DFT results

compound	symmetry	case	theory	volume [Å³/atom]	experiment
BeZnHgSe3	No. 8	-	PBEsol	22	-
Heusler MnCo2Ge	-	+1% (111) biaxial strain	r2SCAN	12	-
SnSi8C	No. 160	-0.8% strain applied along the [11-20] axis	HSE06	19	-
Pb3Cd2Se2Te3	No. 160	-	PET-OMat-S (machine-learned potential)	30	-
Ni2Au2Sn3	No. 38	-	r2SCAN	19	-
In3AlP2Sb2	P3m1	-1% biaxial strain in the (10-10) plane	PET-OMAD-S (machine-learned potential)	28	-
Cd7BeS6Se2	P3m1	-	r2SCAN	25	-
TlCu3Se2	No. 12	+3% (001) biaxial strain	PET-MAD-S 1.6 (machine-learned potential)	20	-
ZrMnO4	No. 14	-	PBEsol	11	-
AlB2-type ZrB2	P6/mmm	-3% uniaxial strain along [1-100]	PBEsol	10	unstrained ZrB2 (P6/mmm): volume = 10.18 Å³/atom (diffraction)
GeSi8C	No. 160	-	PBEsol	18	-
Au4In3Sn3Sb2	No. 160	+1% (0001) biaxial strain	r2SCAN	25	-